Computed values

We ran r2SCAN meta-GGA on tetragonal Fe2B in I4/mcm and found that its electronic density of states near the Fermi level (within about 0.4 eV) is 0.462 states/eV per atom, its spin polarisation of the electronic states near the Fermi level is -44.36 % and its highest spin magnetic moment among all atomic sites is 2.496 Bohr magnetons. When it is measured, the ordered moment is 1.9 μB (tetragonal CuAl2-type, for Fe).
When Ge substituting for Al (next to 3 Ag, 5 Al and 5 Cu) in AgCu2Al5 in Cm (1 in 15) is calculated with DFT-LDA, the electronic density of states near the Fermi level (within about 0.4 eV) is 0.295 states/eV per atom.
We ran HISS on a (001)-oriented surface of orthorhombic Sc5ZrRu6 in Immm (13.5 Å film) and found that its calculated VBM–CBM gap is 0.00 eV.
We ran DFT (PBEsol) on the (11-20) surface of YZrP2 in R-3m (13.3 Å film) and found that its WF is 3.70 eV.
When the (010) surface of Rb2ZrCl4Br2 in C2/m (10.9 Å film) is calculated with r2SCAN meta-GGA, the ionization potential (IP) is 7.26 eV.
We ran r2SCAN meta-GGA on a neutral Pb monovacancy (site 2 of 7) in orthorhombic Pb7S5SeTe in Imm2 (28-atom cell, from the pure elements) and found that its E_form is 2.34 eV.
We ran r2SCAN+D3(BJ)-ATM on monoclinic W2GeSi3 in P21/m and found that its electronic density of states near the Fermi level (within about 0.4 eV) is 0.118 states/eV per atom.
We ran MS0 on a (001)-oriented surface of cubic Y2C in Fd-3m (12.8 Å film) (remark: doubtful: it includes the strain energy of another functional's geometry) and found that its E_surf is 0.87 J/m^2.